Computed values

PBEsol+D3 predicts that a neutral In vacancy (site 4 of 8) in In8TeSSe6 [P3m1] (48-atom cell) (remark: doubtful) has a net μ_spin per cell of 0.374 μ_B and a highest spin moment of any atom of 0.077 μ_B.
GGA-PBE predicts that α-Ti2O3 (remark: doubtful) has an electronic DOS in a window of about ±0.2 eV centered on the Fermi energy of 0.414 states/eV per atom.
HSE predicts that a sheet of alpha-TiNBr (1 monolayer) has a CBM depth below vacuum of 5.31 eV.
HSE06@PBE gives LaYO3 [R32] a calculated lowest direct band-gap energy E_dir of 5.953 eV.
PW91 predicts that WNi [P4/mmm, No. 123] has a V/N of 13.4 Å3/atom.
revPBE gives the (110) surface of ScVSi4 [F222, No. 22] (film thickness 8.4 Å) (remark: doubtful: it includes the strain energy of another functional's geometry) a surface energy per unit area of 1.65 J m⁻².
GGA-PBEsol predicts that the (11-20) surface of WAlN2 [P3m1, No. 156] (film thickness 4.5 Å) has a vacuum work function of 3.48 eV.
DFT-LDA gives the (11-20) surface of Y2Ni2BiSb [R3m, No. 160] (film thickness 4.5 Å) an ionisation energy of 3.45 eV.
HSE gives the (110) surface of zinc-blende HgSe [F-43m] (11.1 Å film) a calculated bandgap energy of 0.95 eV. In experiments on bulk HgSe (F-43m), the band gap is 0.0 eV (zero-gap material).
PET-OMat-S (machine-learned potential) predicts that a N(Al)^× center in YAl2N3 [P-3m1, No. 164] (24-atom host supercell, chemical potentials taken from the elemental phases) has a defect formation energy of 8.64 eV.
GGA-PBE predicts that the (110) surface of MoNiSi [F-43m, No. 216] (film thickness 7.9 Å) has an electronic DOS in a window of about ±0.2 eV centered on the Fermi energy of 1.067 states/eV per atom, a spin polarisation of the electronic states near the Fermi level of 35.00 % and a highest spin moment of any atom of 0.771 μ_B.
DFT-LDA gives GaAlSb2 [Cm, No. 8] a V/N of 28.0 Å3/atom.
PET-OMat-S (machine-learned potential) predicts that the (100) surface of CeIr2Si2 [I4/mmm] (6.1 Å film) has a surface energy per unit area of 1.78 J m⁻².
HSEsol gives a V(Zr)^× center in a sheet of Hf2ZrS6 (36-atom host supercell) a calculated max. energy gap near EF of 1.958 eV and a calculated energy gap between occupied and unoccupied states of 1.958 eV.
GGA-PBE predicts that an Au(Ag) center in Y2CoAgSb2 [R3m, No. 160] (substitution level 1/4) has a calculated max. energy gap near EF of 0.518 eV and a calculated energy gap between occupied and unoccupied states of 0.518 eV.
GGA-PBEsol predicts that Cs2Pb2Br5Cl [I4/mmm, No. 139] (remark: doubtful: the cell and its end members may not have kept one structure) has an enthalpy of mixing ΔH_mix from the Pm-3m end members CsPbBr3 and CsPbCl3 of 1.122 meV/atom.
PBEsol+D3 predicts that Ga substituting for Hg in HgMgS2 [P3m1] (25% Ga) has a calculated max. energy gap near EF of 0.889 eV and a calculated energy gap between occupied and unoccupied states of 0.000 eV.
GGA-PBEsol predicts that an O(i)^× center in Al2AsPO8 [I-4, No. 82] (24-atom host supercell) has a maximum atomic displacement in the host lattice of 1.257 Å.
GGA-PBEsol gives a V(Cs)^× center in CsKH2F4 [I422, No. 97] (32-atom supercell at +1.6% (001) epitaxial strain) a net μ_spin per cell of 1 μ_B and a highest spin moment of any atom of 0.078 μ_B.
r²SCAN predicts that a V(In)^× center in In4P3Sb [P-43m, No. 215] (32-atom host supercell, chemical potentials taken from the elemental phases) has a defect formation energy of 3.19 eV.
r2SCAN+D3(BJ) gives a sheet of HfTaTe4 [P2/m] (4 layers) an electronic DOS in a window of about ±0.2 eV centered on the Fermi energy of 0.470 states/eV per atom.
MACE-MPA-0 (machine-learned potential) predicts that the (100) surface of WMoSi4 [C2/m, No. 12] (film thickness 15.6 Å) has a surface energy per unit area of 2.22 J m⁻².
GGA-PBE predicts that the (11-20) surface of BaHfO2 [R3m, No. 160] (film thickness 7.4 Å) has a ⟨dNN⟩ of 2.123 Å, an extent of the slab's atomic coordinates along the surface normal of 6.568 Å and a smallest interatomic separation of 1.913 Å.
SevenNet-l3i5 (machine-learned potential) predicts that a Li(Al)^× center in LiAlSi [P4/nmm, No. 129] (24-atom host supercell, chemical potentials taken from the elemental phases) has a defect formation energy of -0.24 eV.
GGA-PBE gives a sheet of α-SnSe (3-layer stack) a calculated bandgap energy of 0.74 eV. Experimentally, SnSe (alpha phase, Pnma) has a band gap of 1.4 eV (few layers, film, 6 layers, 4.2 K, scanning tunneling spectroscopy).
AM05 predicts that CdZnGe2O6 [R3, No. 146] has an average electron effective mass of 0.22 m_0.
HSE06@PBE predicts that InGaAlAs3 [Pm, No. 6] has a calculated bandgap energy of 1.18 eV.
GGA-PBEsol predicts that Ti3CN2 [P-3m1] has a min. optical phonon freq. at Γ (imag. as negative) of 182.2 cm-1.
DFT-LDA predicts that the (10-10) surface of C14 Laves phase TiFe2 (film thickness 4.0 Å) has a ⟨dNN⟩ of 2.370 Å, an extent of the slab's atomic coordinates along the surface normal of 2.764 Å and a smallest interatomic separation of 2.176 Å.
PET-OMat-S (machine-learned potential) gives MgCuCr4Se8 [F-43m, No. 216] a V/N of 21.2 Å3/atom.
GGA-PBE predicts that MgGeSn2O6 [R3] has a static εr of 25.4.
PBE+D3(BJ) predicts that an In(Nb) center in NbWSe3Te [P3m1, No. 156] (substitution level 1/4) (remark: doubtful: the average over energy may be far from the value at the Fermi level itself, and can even change the other way) has an electronic DOS in a window of about ±0.4 eV centered on the Fermi energy of 0.341 states/eV per atom.